DFT results

Pb6S2SeTe3 (Pmmm), -0.75% equibiaxial strain in (001) by PET-OMat-S (machine-learned potential) → atomic volume 32 Å³ per atom
thiourea (thiocarbamide) (Pnma), uniaxial [001] strain of -1.2% by HSE06+D3 → atomic volume 11 Å³ per atom [experiment: unstrained CH4N2S (Pnma): volume 11.27 Å³/atom (diffraction)]
Al3Lu9SO2 (P-3m1) by HSE → atomic volume 21 Å³ per atom
NaMnSi2O6 (C2/c), spins ferromagnetic by r²SCAN → atomic volume 11 Å³ per atom [experiment: NaMnSi2O6 (C2/c): volume 10.60 Å³/atom (diffraction)]
Hg3Zn2S5 (R3m), +1% biaxial strain in the (11-20) plane by HSE → atomic volume 24 Å³ per atom
Hg2Zn2SSe3 (P3m1) by Stillinger-Weber (force field) → atomic volume 25 Å³ per atom
Au4B (R-3m) by r²SCAN → atomic volume 16 Å³ per atom
Sc4As3N (Pm-3m) by MS-B86bl → atomic volume 19 Å³ per atom